Simulation summary

Compound; Space group; System; Method; Remark; Calculated electronic band gap [eV]; expt.
LuPt₂Al; Fm-3m; same cell size and shape as ScPt₂Al; hybrid DFT (HSE06); -; 0.00; -
MnAu2Al; Pmmm; -; HISS; -; 0.00; -
B20 CrGe; P2₁3; ε_[111] = +1.5%, uniaxial; DFT (r2SCAN); -; 0.00; -
Zr₂TaCu₃; P4/mmm; -; HSEsol; -; 0.00; -
PbZrTi₂O₇; P2₁/m; -; r2SCAN+rVV10; -; 2.55; -
AgZrNO; P4/mmm; at 10 GPa; hybrid DFT (HSE06); -; 0.00; -
Sc₈Si; I4/mmm; same cell size and shape as Hf₈Si; hybrid DFT (HSE06); -; 0.00; -
Ba₂CoCuN; P4/mmm; same cell size and shape as Ba₂CoAuN; hybrid DFT (HSE06); -; 0.00; -
Mg₃V₂O₈; Cmce; -; mBJ; -; 3.88; optical gap = 3.85 eV (fundamental absorption boundary, optical absorption)
WMoRuIr₅; Pmm2; -; hybrid DFT (HSE06); -; 0.00; -
B1 CdO; -; -; r2SCAN+D4; doubtful: so small a gap may close between the k-points; 0.06; optical gap = 2.5 eV
ZrTi₂Si₂; P4/mbm; ε_[001] = -3%, uniaxial; DFT (r2SCAN); -; 0.00; -
HfPdGa; P-62m; -; LDA (VWN); -; 0.00; -
Si₂GeO₆; C222; -; DFT (LDA); -; 4.58; -
Cu₃In; Pmmn; -; hybrid DFT (HSE06); -; 0.00; -
HgN₃; P2₁/c; -; vdW-DF-cx; -; 1.81; -
PbCd₂S₃; P3m1; same cell size and shape as PbCd₂Se₃; GLLB-SC; -; 2.33; -
C4Br4S3; P-1; at 3 GPa; DD-r2SCANH; -; 2.84; -
Ba₂ZnAsBi; P2₁/m; (010) biaxial strain, ε = -1%; hybrid DFT (HSE06); -; 0.84; -
ZnIn₂Se₄; R3m; (0001) biaxial strain, ε = +3%; rev-vdW-DF2; -; 0.00; unstrained ZnIn2Se4 (phase not stated): band gap = 1.82 eV (one of three discrepant reported values)
Ti₂MoCu; Fm-3m; -; DFT-PBEsol; -; 0.00; -
N; Cmcm; under 3 GPa pressure; vdW-DF3-opt1; -; 6.45; N2 (Pa-3): optical gap = 8.5 eV (film, 6 K, VUV absorption)
Sc3AsS; P21/m; -; hybrid DFT (HSE06); -; 0.00; -
BaHfN2O8; P-3; -; hybrid DFT (HSE06); -; 5.87; -
Al₅P₂As₃; I-4m2; under 4 GPa pressure; HLE17; -; 2.46; -
beta-acetonitrile (C₂H₃N); -; uniaxial ε_[010] = +4.5%, ε_⊥ = 0; MS0; -; 7.27; -
Mg₃V₂Se₈; R-3m; -; DFT-PBEsol; -; 0.20; -
Cs₃TaSeTe₃; R3m; -; revM11; -; 6.57; -
Rb4HfS4; I-42m; at 4 GPa; hybrid DFT (HSE06); -; 3.86; -
Cd₃Mg₂Cu₂As₄; P-3m1; -; hybrid DFT (HSE06); -; 0.00; -
B6As5Sb; Pm; -3% biaxial strain in the (100) plane; GLLB-SC; -; 0.81; -
MgY₃Al₂; P4/mmm; -; hybrid DFT (HSE06); -; 0.00; -